InBP2 (space group #160) was studied in PBEsol, where its lattice constant a equals 3.629 Å, its lattice constant c equals 18.80 Å, its density equals 4.359 g/cm³, its mean distance to the nearest neighbour equals 2.118 Å and its shortest distance between two atoms equals 1.934 Å.
Within MACE-MPA-0 (machine-learned potential), Ni3Fe (space group #59) is found to have a volume of 11.1 Å³/atom. As measured, Ni3Fe (Pm-3m) has a volume of 11.14 Å³/atom (diffraction).
Li_Mg in MgCuAl2 (space group #63) (on 1 of 12 sublattice sites) was studied in PET-OMat-S (machine-learned potential), where its substitution energy equals -0.14 eV.
A (110) slab of TiMoN (space group #109) (thickness t = 4.4 Å) was studied in optB88-vdW, where its density of states within about 0.2 eV of the Fermi level equals 0.975 states/eV per atom.
Within WC, Rb substituting for K in bcc K (1 in 32) is found to have a density of states within about 0.4 eV of the Fermi level of 0.697 states/eV per atom.
Within HSE03, HfPtS2Se2 (space group #6) is found to have a calculated widest gap near the Fermi level of 1.121 eV and a calculated gap between filled and empty levels of 1.121 eV.
Hf_Y in YRu3B2 (space group #191) (on 1 of 6 sublattice sites) was studied in PBEsol, where its lattice constant a equals 5.433 Å, its lattice constant c equals 2.995 Å, its mean distance from the doped site to its 20 nearest neighbours equals 3.083 Å and its change in volume per atom equals -0.627 %.
Within MACE-MPA-0 (machine-learned potential), CsFe2SiAs (space group #107) is found to have a formation energy of -0.10 eV/atom.
Within LDA, 1T-Sc2CCl2 (space group #164) is found to have a volume of 16.9 Å³/atom.
Within PBE+D4, a (100) slab of anti-Ruddlesden-Popper Sr4Sb2O (space group #139) (thickness t = 4.9 Å) is found to have a calculated smallest direct gap of 0.859 eV.
A (11-20) slab of ordered AlP0.5Sb0.5 (space group #160) (thickness t = 10.3 Å) was studied in WC (remark: doubtful: it includes the strain energy of another functional's geometry), where its surface energy equals 0.66 J/m2.
N substituting for O (next to 1 Ti) in Pb2ZrTiO6 (space group P4mm) (8.33% N) was studied in PBEsol, where its net spin moment of the cell equals 0.937 μB and its largest spin moment on one atom equals 0.413 μB.
Within MACE-MPA-0+D3(BJ) (machine-learned potential), Al3SbP2 (space group #9) is found to have an energy of mixing from AlP and AlSb in the F-43m structure of 34.05 meV/atom.
BaMg2Zn2Si3 (space group #115) was studied in PBEsol, where its lattice constant a equals 4.453 Å and its lattice constant c equals 8.155 Å.
A (11-20) slab of Al2NP (space group #156) (thickness t = 8.6 Å) was studied in r2SCAN, where its electron affinity equals 3.67 eV.
Within MACE-MPA-0+D3(BJ) (machine-learned potential), a sheet of Janus SnSSe (space group P3m1) (3 layers) is found to have a cleavage energy of 0.38 J/m2.
Within revPBE+D3(BJ), a freestanding sheet of Al2BN3 is found to have an ionization energy of 5.20 eV.
A (110) slab of MoPt2-type VPt2 (thickness t = 8.9 Å) was studied in PBE, where its mean distance to the nearest neighbour equals 2.617 Å, its distance between the film's outermost nuclei equals 6.662 Å and its shortest distance between two atoms equals 2.599 Å.
Cs2Rb2Au7Sn2 (space group #160) was studied in PET-OMat-S (machine-learned potential), where its volume equals 32.4 Å³/atom.
Within PBEsol, a (100) slab of AgAuTe (space group #63) (thickness t = 8.8 Å) is found to have an ionization energy of 4.88 eV.
Within LAK, WSiC2 (space group #156) is found to have a density of states within about 0.4 eV of the Fermi level of 0.355 states/eV per atom.
Within r2SCAN, P_O (site 2 of 2) in layered Li2MnO3 (space group #12) (on 1 of 18 sublattice sites) is found to have a substitution energy of 6.93 eV.
V_Nb^{0} (site 2 of 2) in TiNb2MoN4 (space group #25) (supercell of 32 atoms) was studied in PBEsol, where its mean outward shift of the defect site's first shell of neighbours equals 0.065 Å and its largest shift of a host atom equals 0.095 Å.
A sheet of As (space group Cmce) (5 layers) was studied in r2SCAN+D3(BJ), where its cleavage energy equals 0.49 J/m2.
The (010) surface of CoNiGe2 (space group Pmc21) (17.9 Å film) was studied in LDA, where its density of states within about 0.2 eV of the Fermi level equals 0.355 states/eV per atom.
Within r2SCAN, tantalum digermanide (TaGe2) (space group #153) is found to have a density of states within about 0.4 eV of the Fermi level of 0.301 states/eV per atom.
Within PBEsol, Al substituting for Hg in LiAc4HgGe2 (space group R-3m) (1 in 4) is found to have a substitution energy of 0.61 eV.
Within AM05, a (110) slab of PdBiSb (space group #2) (thickness t = 9.4 Å) is found to have a work function of 3.79 eV.
RbYCdAs2 (space group Cmc21) was studied in PBEsol, where its calculated smallest direct gap equals 0.814 eV.
The (10-10) surface of MoP (space group P63/mmc) (14.0 Å film) was studied in PBE, where its density of states within about 0.2 eV of the Fermi level equals 0.529 states/eV per atom.
A (0001) slab of C40 tantalum disilicide (space group #181) (thickness t = 4.4 Å) was studied in r2SCAN, where its work function equals 4.33 eV. As measured, TaSi2 (P6222) has a work function of 4.71 eV (298 K).
Sc_Ti in TiSiC2 (space group #160) (-1% biaxial strain in the (0001) plane (indexed on the ordered cell), 1 in 16) was studied in PBE, where its calculated widest gap near the Fermi level equals 1.212 eV and its calculated gap between filled and empty levels equals 0.000 eV.